Calculated properties

When PbFeRu2(110) surface in Fm-3m (4.4-Å-thick slab) is calculated with r2SCAN meta-GGA (remark: doubtful), the electron work function is 4.24 eV.

When Ga substituting for Sn in Mg6HgSn in P4/mmm (1 in 4) is calculated with DFT (PBE), the substitutional energy is 0.23 eV.

When the (110) surface of orthorhombic tridymite (SiO2) in C2221 (13.1 Å film) is calculated with DFT (PBE) (remark: doubtful: it includes the strain energy of another functional's geometry), the γ_surf is 1.80 J m-2. Experiment gives SiO2 (amorphous) a mean surface energy of 0.26 J/m² (296 K, total surface energy, anhydrous, heat of solution).

We ran PET-MAD-S 1.6 (machine-learned potential) on HfSiC2(11-20) surface in R3m (5.0-Å-thick slab) and found that its γ_surf is 1.87 J m-2.

When NaCl-type hafnium carbide(001) surface (7.0-Å-thick slab) is calculated with DFT (PBEsol), the DOS within ~0.2 eV of EF is 0.171 states/eV per atom.

When Cu2AuAgLa4Se8 in P2 is calculated with BLYP, the direction-averaged hole mass mh (harmonic mean) is 0.906 m₀.

When the (100) surface plane of zinc metastannate (ZnSnO3) in C2/m (10.4-Å-thick slab) is calculated with DFT (PBE), the calculated E_gap is 1.59 eV. When bulk ZnSnO3 (R-3) is measured, the band gap is 3.7 eV (powder, optical absorption).

When a freestanding sheet of Ta4PtPdS4Se8 is calculated with CHGNet 0.3.0 (machine-learned potential), the enthalpy of mixing from the two-dimensional end members PdTa2S2Se4 and PtTa2S2Se4 of the same structure type is 1.180 meV/atom.